{"compound": "Lu2HgO4", "space_group": "C2/m, #12", "method": "G0W0 from r²SCAN", "computed G₀W₀ quasiparticle band gap [eV]": 3.94}
{"compound": "Ag3PTe4", "space_group": "Pmn21, #31", "method": "G0W0 from r²SCAN", "computed G₀W₀ quasiparticle band gap [eV]": 0.52}
{"compound": "Sn2As2Te5", "space_group": "P-3m1, #164", "method": "G0W0 from r²SCAN", "computed G₀W₀ quasiparticle band gap [eV]": 0.33}
{"compound": "Ca2Cl3F", "space_group": "C2/m, #12", "method": "G0W0 from r²SCAN", "computed G₀W₀ quasiparticle band gap [eV]": 8.37}
{"compound": "Bi2OS2", "space_group": "P4/nmm, #129", "method": "G0W0 from r²SCAN", "computed G₀W₀ quasiparticle band gap [eV]": 1.36, "experimental value": "optical gap = 0.99 eV (from a Tauc plot that assumes a direct transition, at an unstated temperature, by diffuse reflectance, on a powder)"}
{"compound": "Al2Te3", "space_group": "R-3c, #167", "method": "G0W0 from r²SCAN", "computed G₀W₀ quasiparticle band gap [eV]": 0.94, "experimental value": "Al2Te3 (phase not stated): band gap = 2.5 eV"}
{"compound": "Ge2P2S6", "space_group": "Pc, #7", "method": "G0W0 from r²SCAN", "computed G₀W₀ quasiparticle band gap [eV]": 3.28}
{"compound": "LuGa(BO3)2", "space_group": "R-3", "method": "G0W0 from r²SCAN", "computed G₀W₀ quasiparticle band gap [eV]": 7.97}